ZrNbSrBaO6 (space group Pmmm), keeping the BaSrNbTiO6 lattice by r2SCAN -> density of electronic states g(E) within roughly 0.2 eV on either side of the Fermi level 0.224 states/eV per atom
triclinic V2NiO6, uniaxial [001] strain of -2% by PBEsol -> net magnetization 0.22 μB/atom
Pb2SrTi3O9 (space group Amm2), on the lattice of Ba2SrTi3O9 by PBEsol -> hole effective mass mh* harmonically averaged over directions 0.715 m_e
BiTe (space group P6_3/mmc), relaxed from the NiAs structure type by PBE+D3(BJ) -> density of electronic states g(E) within roughly 0.2 eV on either side of the Fermi level 0.604 states/eV per atom, GH 9.19 GPa, aggregate Young's modulus Y (VRH) 25.96 GPa, energy per atom referenced to the P-3m1 structure 153.8 meV per atom, Poisson's ratio (Voigt–Reuss–Hill average) 0.412
Pb2SiSe4 (space group P2_1/c), (001)-plane biaxial strain: -0.75% by HSE06@PBE -> computed lowest direct band-gap energy E_dir 1.939 eV
CdGeNP (space group P3m1) by PBE -> volume 18.8 Å^3/atom
Cr2HgS4 (space group Fd-3m), uniaxial [001] strain of -1% by LDA -> net magnetization 0.85 μB/atom [measured: unstrained Cr2HgS4 (Fd-3m): saturation moment per atom 0.8571 μB (2 K, SQUID magnetometry)]
Sn2CaBaO6 (space group P4/mmm) by HSE06+D3(BJ) -> computed lowest direct band-gap energy E_dir 3.220 eV
Ca2NF (space group P-3m1) by GLLB-SC -> computed lowest direct band-gap energy E_dir 4.031 eV
Al2YLuO6 (space group I-42m) by PBE (remark: doubtful: it includes the strain energy of another functional's geometry) -> formation energy -3.25 eV/atom
rhombohedral BaTiO3 (space group R3m), +0.8% biaxial strain in the (10-10) plane by PBE (remark: without LO-TO splitting) -> maximum zone-center phonon frequency (no LO-TO splitting) 553 cm⁻¹ [measured: unstrained BaTiO3 (R3m): highest zone-centre phonon 522 cm⁻¹ (single crystal, Raman scattering)]
NiCoRuSi6 (space group P3m1) by SevenNet-l3i5 (machine-learned potential) -> GH 21.91 GPa, aggregate Young's modulus Y (VRH) 62.96 GPa, elastic stiffness c11 186.9 GPa, elastic stiffness c12 140.2 GPa, elastic stiffness c13 158.6 GPa, elastic stiffness c33 225.0 GPa
CuVCl2F (space group P2/m) by PET-OMat-S (machine-learned potential) -> volume 19.0 Å^3/atom
FeCaPb2O4 (space group Pmmm) by r2SCAN -> density of electronic states g(E) within roughly 0.2 eV on either side of the Fermi level 0.157 states/eV per atom, spin polarization around the Fermi energy 3.81 %, largest single-site spin moment (m_max) 3.416 Bohr magnetons
MgCdZn4O6 (space group P3m1), +1.5% uniaxial strain along [1-100] by PBEsol (remark: doubtful: the gap is so narrow that the bands may be inverted) -> hole effective mass mh* harmonically averaged over directions 0.532 m_e
Ba2CaTi3O9 (space group P4/mmm) by PBEsol (remark: doubtful) -> hole effective mass mh* harmonically averaged over directions 1.259 m_e